Calculated properties

| Crystal | Space group | Case | Theory | Remark | Result | experiment |
|---|---|---|---|---|---|---|
| TiSiC2 | R3m | -1% uniaxial strain along [0001] | PBEsol on HSE06 bands+SOC | - | orientation-averaged mobility of holes at room temperature 59.02 cm2/V·s; hole mobility along the stress direction at room temperature 96.09 cm2/V·s; μ<sub>p</sub> (⊥ stress, avg., 300 K) 40.48 cm2/V·s | - |
| ordered Ge<sub>0.5</sub>Si<sub>0.5</sub>C | P-6m2 | pressurized to 1.5 GPa | HSE06+D3(BJ) | - | calculated band gap 2.14 eV | - |
| MoRh<sub>3</sub>Ru<sub>3</sub>Ta | P-6m2 | - | DFT (PBEsol) | - | lowest ω<sub>opt</sub>(Γ) (< 0 if imaginary) 111.6 cm⁻¹; ρ<sub>ab</sub> (phonon-limited, 300 K) 19.90 micro-ohm cm; 300 K lattice-scattering resistivity along c 22.98 micro-ohm cm; λ 0.433; electron mean free path at room temperature 6.056 nm | - |
| F<sub>2</sub>O<sub>6</sub>P<sub>2</sub>S | P-3 | - | HSE06+D3 | - | calculated band gap 4.63 eV | - |
| B<sub>2</sub>O<sub>6</sub>PtSr | R-3 | +3% biaxial strain parallel to (11-20) | r2SCAN0 | - | calculated minimum vertical band gap 5.097 eV | - |
| Co<sub>3</sub>CuTi<sub>2</sub> | R-3m | - | AM05 | - | net magnetic moment μ 0.17 μB per atom | - |
| Al<sub>2</sub>NiRh | P4/mmm | - | DFT (PBEsol) | - | N(E) within ~0.2 eV of E<sub>F</sub> 0.423 states/eV per atom; mean Fermi velocity ⟨v<sub>F</sub>⟩ 4.766 10⁵ m/s; Voigt–Reuss–Hill shear modulus 85.49 GPa; isotropic Young's modulus in the Voigt–Reuss–Hill (VRH) scheme 223.2 GPa; second-order elastic constant C<sub>11</sub> 264.6 GPa; second-order elastic constant C<sub>12</sub> 147.9 GPa | - |
| FeCo3Pd2 | P2/m | - | PBEsol+SOC | - | N(E) within ~0.2 eV of E<sub>F</sub> 1.036 states/eV per atom; largest on-site spin moment 2.673 μ_B; magnitude of the largest atomic orbital magnetic moment 0.085 μ_B | - |
| BiInO3 | Pna21 | +1.5% biaxial strain in the (010) plane | DFT (r2SCAN) | - | volume 14.4 Å^3/atom | unstrained BiInO3 (Pna21): volume 13.99 Å³/atom (diffraction) |
| Hg<sub>3</sub>STe<sub>2</sub> | C2 | - | MACE-MPA-0 (machine-learned potential) | - | lowest ω<sub>opt</sub>(Γ) (< 0 if imaginary) 30.27 cm⁻¹ | - |
| 4H-CSi | - | -1% biaxial strain parallel to (10-10) | DFT (PBEsol) | - | lowest ω<sub>opt</sub>(Γ) (< 0 if imaginary) 186.5 cm⁻¹; mean phonon thermal conductivity κ<sub>ph</sub> at a temperature of 300 K 457.7 W m-1 K-1; basal-plane (⊥ c) lattice thermal conductivity at room temperature 486.7 W m-1 K-1; c-axis κ<sub>lat</sub> at room temperature 399.6 W m-1 K-1; κ<sub>l</sub>,avg (300 K, no isotope scattering) 518.5 W m-1 K-1 | unstrained CSi (4H, P63mc): thermal conductivity 5 W/(cm K), thermal conductivity 471 W/(m K) (single crystal, in the basal plane, 300 K, semi-insulating), thermal conductivity 345 W/(m K) (single crystal, along c, 300 K, semi-insulating) |
| rhombohedral perovskite CuLaO<sub>3</sub> | - | - | HSEsol | - | N(E) within ~0.2 eV of E<sub>F</sub> 0.190 states/eV per atom | - |
| Ba<sub>2</sub>BiKO<sub>5</sub> | Immm | -2% biaxial strain parallel to (010) | MN12-SX | - | calculated band gap 3.19 eV | - |
| CdTi<sub>3</sub>Zn<sub>2</sub> | Cmmm | in the unit cell of Ti<sub>3</sub>Zn<sub>2</sub>Ga | MACE-MPA-0 (machine-learned potential) | without LO-TO splitting | highest optical phonon frequency at Γ 265 cm⁻¹ | - |
| BeTe<sub>3</sub>Zn<sub>2</sub> | Imm2 | - | DFT (r2SCAN) | - | volume 26.5 Å^3/atom | - |
| Fe<sub>5</sub>Ga | Cmmm | -1.6% biaxial strain parallel to (001) | DFT (PBEsol) | - | volume 11.2 Å^3/atom | - |
| GaSSe | Pmna | - | DFT (r2SCAN) | - | theoretical density 4.098 g/cc; average nearest-neighbor distance 2.313 Å; a-axis length 6.190 Å; unit-cell edge length b 4.918 Å; c-axis length 9.623 Å; Ga-site bond length averaged over the 5 nearest neighbours 2.475 Å | - |
| Au<sub>3</sub>Sc<sub>2</sub>Y | P4/mmm | - | hybrid DFT (HSE06) | - | calculated band gap 0.00 eV | - |
| ordered Ga<sub>0.5</sub>Al<sub>0.5</sub>Sb | P-4m2 | - | DFT (PBEsol) | - | second-order elastic constant C<sub>33</sub> 80.43 GPa; second-order elastic constant C<sub>44</sub> 37.82 GPa; Poisson's ratio ν<sub>H</sub> in the Hill approximation 0.262; Vickers hardness H<sub>V</sub> from an empirical formula 4.529 GPa; polycrystalline longitudinal elastic wave velocity v<sub>l</sub> 4.368 km/s; S-wave velocity of the polycrystalline material 2.480 km/s | Ga0.5Al0.5Sb (alloy, F-43m): Knoop hardness 3.29 GPa (polycrystal) |
| AuBa<sub>2</sub>Cu<sub>2</sub> | R-3m | in the unit cell of Ba<sub>2</sub>RhCu<sub>2</sub> | DFT (r2SCAN) | - | N(E) within ~0.2 eV of E<sub>F</sub> 0.667 states/eV per atom; direction-averaged Drude plasma frequency 3.007 eV; Drude plasma frequency for light polarized in the basal plane 3.362 eV; intraband plasma energy for polarisation parallel to the c axis 2.126 eV; orientationally averaged ρλ figure of merit 24.11 10⁻¹⁶ Ω m²; product of resistivity and electron mean free path in the ab plane 20.92 10⁻¹⁶ Ω m² | - |
| F<sub>6</sub>SbTl | R-3 | - | TPSSh | doubtful: it relaxed to a cell whose proportions differ from the given one's by over 8% | volume 22.3 Å^3/atom | - |
| GeTiV | I4/mmm | - | PET-OMat-S (machine-learned potential) | - | formation energy from the elements -0.57 eV/atom | - |
| Li<sub>2</sub>O<sub>4</sub>SiSr | I-42m | - | LDA (VWN) | - | calculated band gap 5.09 eV | - |
| Rh<sub>2</sub>RuZn | P4/mmm | - | MACE-MPA-0 (machine-learned potential) | - | lowest ω<sub>opt</sub>(Γ) (< 0 if imaginary) 118.5 cm⁻¹ | - |